## C20H14N2O8 (space group P-1), C vacancy, site 2i at 0.1 0.98 0.46, in equilibrium with the phases into which the crystal would decompose
r2SCAN+rVV10 with HSE06 band edges results
remark: further charges may be stable
formation energy with Fermi level in mid gap: 0.45 eV

## clinobarylite (Be₂BaSi₂O₇), V_Si
r2SCAN with HSE06 band edges results
remark: further charges may be stable
unpaired electrons (charge -4): 0.00

## ordered Mg₀.₂₅Cd₀.₇₅Te (space group Amm2, no. 38), Al_Mg
HSE06 results
transition level above valence band (+1/0): 1.90 eV
transition level below conduction band (+1/0): 0.02 eV

## In₃Mg₅ (space group Fmmm, no. 69), (111) face, half a layer of Mg termination above In, Mg and Mg
r²SCAN results
work function: 3.8 eV

## In₂Mg₅Sc (space group Amm2, no. 38), (001) face, 2 Mg termination above MgIn and, on the other side, 2 Mg termination above In
r²SCAN results
mean surface energy: 0.75 J/m²
mean tensile surface stress averaged over directions: 1.0 N/m

## Al₄CdAs₄Se (space group R3m, no. 160), Li_Cd
r2SCAN with HSE06 band edges results
remark: further charges may be stable
transition level above valence band (0/-1): 0.38 eV
transition level below conduction band (0/-1): 1.86 eV

## RhMn (space group Pm3̄m, no. 221), (100) face, Mn termination above Rh
r²SCAN results
work function: 3.5 eV

## BeHgSe₂ (space group Pna2₁, no. 33), V_Hg
r2SCAN with HSE06 band edges results
remark: further charges may be stable
zero phonon line (electron capture at charge -1): 1.24 eV
relaxation energy (electron capture at charge -1): 0.34 eV
mean phonon energy (electron capture at charge -1): 39 meV
classical barrier to nonradiative capture (electron capture at charge -1): 0.60 eV
emission peak if radiative (electron capture at charge -1): 0.90 eV
emission width at 300 K (electron capture at charge -1): 0.34 eV

## BiIn3S4 (space group Cc), F on S's site, site 4a at 0.37 0.22 0.07
HSE06 results
transition level above valence band (+1/0): 1.19 eV
transition level below conduction band (+1/0): 0.01 eV

## CoF₃ (space group C2/m, no. 12)
r2SCAN+U+rVV10 results
exfoliation energy: 13.3 meV/Å²
exfoliation energy: 39 meV/atom
layer ionisation energy: 10.10 eV
layer electron affinity: 7.44 eV

## cuprite Cu₂O, Cl_O-Cl_O pair
HSE06 results
net spin moment (charge +2): 0 μB
net spin moment (charge +1): 1 μB
net spin moment (charge 0): 0 μB
net spin moment (charge -1): 1 μB
net spin moment (charge -2): 0 μB

## Sr2MgMoO6 (space group I4/m), Pr on Sr's site, in the growth that favours it most
r2SCAN with HSE06 band edges results
remark: further charges may be stable; Its formation energy is below zero at every Fermi level, so either the crystal takes up this defect in bulk, or a competing phase that would limit it isn't listed
formation energy with Fermi level in mid gap: -1.36 eV

## IrBa₃O₇ (space group P4/mbm, no. 127), (301) face, 2 O termination above Ba
r²SCAN results
tensile surface stress averaged over directions: 0.1 N/m

## VO₂ (space group Pmma, no. 51)
r2SCAN+U results
formation energy: -2.5 eV/atom
observed: VO2 (P21/c): formation enthalpy = -172 kcal/mol (298 K)

## 1T-TiSe₂
r2SCAN+rVV10 results
volume: 22 Å³/atom
observed: volume = 21.80 Å³/atom (diffraction)

## HgMg₂Te₃ (space group Cc, no. 9), La_Hg
HSE06 results
transition level above valence band (+1/-1): 1.79 eV
transition level below conduction band (+1/-1): 0.28 eV

## SnAlSbO₆ (space group P3̄1c, no. 163), Mn_Sn
r2SCAN with HSE06 band edges results
remark: further charges may be stable
transition level above valence band (+1/0): 0.90 eV
transition level below conduction band (+1/0): 2.67 eV
transition level above valence band (-1/-2): 3.52 eV
transition level below conduction band (-1/-2): 0.04 eV

## LaAl₀.₇₅Cu₀.₂₅O₃ (space group R3̄c, no. 167), random alloy
r²SCAN results
volume: 11 Å³/atom

## InCdPSe (space group R3m, no. 160), V_Cd migration, ion charge: 2, path: the easiest
HSE06 on a learned potential's paths results
migration barrier: 1.08 eV

## BiTlS₂ (space group R3̄m, no. 166), self-trapped electron
r2SCAN+rVV10 results
remark: no self-trapped carrier was found
trapping energy: 0.00 eV

## ScSiSe₃ (space group R3̄, no. 148), Sc and Si on each other's sites, charge: 0
r2SCAN+rVV10 results
remark: ends as another defect, in which an exchanged atom lies far from the site that it was given
energy to exchange two nearby atoms: 2.50 eV

## Ba₃BO₃P (space group P6₃/mmc, no. 194), (101̄0) face, 2 O termination above Ba₂B, from the bulk band edges
r²SCAN results
electron affinity: 0.6 eV

## Co₂P₂O₇ (space group P1̄, no. 2), (001) face, 2 O termination above Co, from the bulk band edges
r2SCAN+U results
electron affinity: 3.7 eV

## Ba3Ti2O7 (space group Fmm2), N on O's site, site 16e at 0.24 0.09 0.27
r2SCAN with HSE06 band edges results
transition level above valence band (0/-1): 1.74 eV
transition level below conduction band (0/-1): 2.13 eV